Task: estimate the GW (G₀W₀@LDA) result for rock-salt SrTe (Fm-3m).
Answer: calculated band gap 2.74 eV
Experiment gives it a smallest direct gap of 3.6 eV (optical spectroscopy).